Simulation summary

SrMn2Te3 in P-3m1 / r²SCAN (remark: not the ground state) / largest atomic spin magnetic moment 4.480 Bohr magnetons
TaWZrS6 in Cm / rev-vdW-DF2 / density of states N(E) averaged over approximately E_F ± 0.2 eV 0.400 states/eV per atom
In₃Ti₂Hf₃ in Immm, orthorhombic / HSEsol+SOC / theoretical VBM–CBM gap 0.0 eV
InCr₄Te₈ in F4̄3m, cubic, tetrahedral magnetic structure / HSE06 / theoretical VBM–CBM gap 0.0 eV
CdIn₂Te₂ in P2₁/m, monoclinic / PET-OMAD-S (machine-learned potential) / G_H 9.36 GPa / Young's modulus (Voigt–Reuss–Hill average) 25.28 GPa / ν (Hill average) 0.351 / aggregate compressional wave velocity V_P 2.451 km/s / aggregate shear-wave velocity V_S 1.174 km/s / Debye temperature Θ_D from the average sound velocity 127.6 K
Pt₂YB₂C in I4/mmm, tetragonal, uniaxial [001] strain of -1% / r²SCAN / lattice parameter along the a axis 3.787 Å / lattice parameter c 10.70 Å / D_calc 11.10 g cm⁻³ / ⟨d_NN⟩ 1.928 Å / minimum first-shell distance around C 1.466 Å / maximum first-shell bond length around carbon 1.466 Å [experiment: unstrained Pt2YB2C (I4/mmm): a = 3.79, c = 10.71 Å]
rhombohedral BiAgSe₂ in R3̄m, rhombohedral / PBEsol (remark: doubtful: the gap is so narrow that the bands may be crossed or inverted) / theoretical lowest direct band-gap energy E_dir 0.737 eV
In2Te3 in I41md / PBEsol / E_f -0.2 eV atom⁻¹ [experiment: In2Te3 (F-43m): formation enthalpy = -47 kcal/mol (298 K)]
Cu₂BaO₃ in Cmmm, orthorhombic, +1% (001) biaxial strain / r²SCAN / V/N 15 Å³ per atom
AlCu₄ in R3̄m, rhombohedral / EAM (force field) / V/N 12 Å³ per atom
In₂Ag₂MgSr in P3̄m1, trigonal, (0001) biaxial strain, ε_∥ = +1%, ε_⊥ = 0 / TM (remark: doubtful) / E_strained − E_unstrained 2.019 meV per atom
C₁₀H₄F₂O₂S in Pnma, orthorhombic, at 1.5 GPa / DD-PBE0 / theoretical VBM–CBM gap 5.7 eV
Y₄AsC₂Se in P2/m, monoclinic / LDA / E_f -1.0 eV atom⁻¹
Fe₄V₃ in I4/mmm, tetragonal, (001) biaxial strain, ε_∥ = +2%, ε_⊥ = 0 / r²SCAN (remark: doubtful) / density of states N(E) averaged over approximately E_F ± 0.2 eV 0.465 states/eV per atom / degree of spin polarisation around E_F -6.60 % / largest atomic spin magnetic moment 2.506 Bohr magnetons
CsRbO2 in C2/c / HSE06 / theoretical lowest direct band-gap energy E_dir 3.300 eV / m_h* (harmonic average over directions) 4.091 m0
Hf₃SSeTe₄ in P3m1, trigonal, -1.6% (0001) biaxial strain / r²SCAN+D3(BJ) / density of states N(E) averaged over approximately E_F ± 0.2 eV 0.179 states/eV per atom / E_strained − E_unstrained 5.257 meV per atom / average in-plane stress (tensile positive) -1.679 GPa